DFT results

Compound & Symmetry & Functional & Volume [Å³ per atom] & lab value \\
\hline
Li$_{10}$B$_{8}$C & P-6m2 & DFT-r2SCAN & 10.0 & - \\
La$_{3}$AlO & Pm-3m & DFT-r2SCAN & 25.6 & - \\
Ta$_{2}$CN & P6$_{3}$/mmc & DFT-r2SCAN & 11.1 & - \\
Ba$_{2}$Rh$_{3}$Pd & R-3m & DFT-PBEsol & 19.7 & - \\
CsSiBr3 & P21/m & r2SCAN+rVV10 & 36.2 & - \\
silver aluminum sulfide (AgAlS$_{2}$) & P3m1 & DFT-r2SCAN & 18.4 & volume = 18.14 Å³/atom (diffraction) \\
CsSbO$_{2}$ & C2/c & DFT-r2SCAN & 24.1 & - \\
Ra2MgF6 & P-3m1 & DFT-r2SCAN & 15.3 & - \\
SrSn$_{2}$Bi$_{2}$ & P-3m1 & DFT-r2SCAN & 36.9 & - \\
MgGeTeO$_{6}$ & P312 & DFT-HSE06 & 10.8 & - \\
Hg2SnCl6 & R3m & DFT-r2SCAN & 30.8 & - \\
ScGeH & I4$_{1}$/amd & DFT-r2SCAN & 13.2 & - \\